Computed values

Q: What does HSE06 give for silver carbonate (Ag2CO3) in #11?
A: The calculated band gap is 1.90 eV.
In experiments on it, the optical gap is 2.36 eV (from a Tauc plot for an indirect gap, at an unstated temperature, by diffuse reflectance, on a powder).